First-principles data

[r²SCAN] chromium niobate in I-4m2, (001) biaxial strain, ε = +2%: computed bandgap = 0.68 eV; vs experimental value: unstrained CrNbO4 (alloy, P42/mnm): band gap 2.39 eV (UV-vis diffuse reflectance)
[MACE-MPA-0 (machine-learned potential)] MgRh6P4 in P-6m2: V/N = 14.1 A^3/atom; vs experimental value: volume 13.69 Å³/atom (diffraction)
[SevenNet-0 (machine-learned potential)] CaZnNI in R3m: V/N = 21.1 A^3/atom
[PET-OMat-S+D3(BJ) (machine-learned potential)] monoclinic sodium carbonate, (001) biaxial strain, ε = -1.5%: V/N = 11.2 A^3/atom; vs experimental value: unstrained Na2CO3 (C2/m): volume 11.52 Å³/atom (diffraction)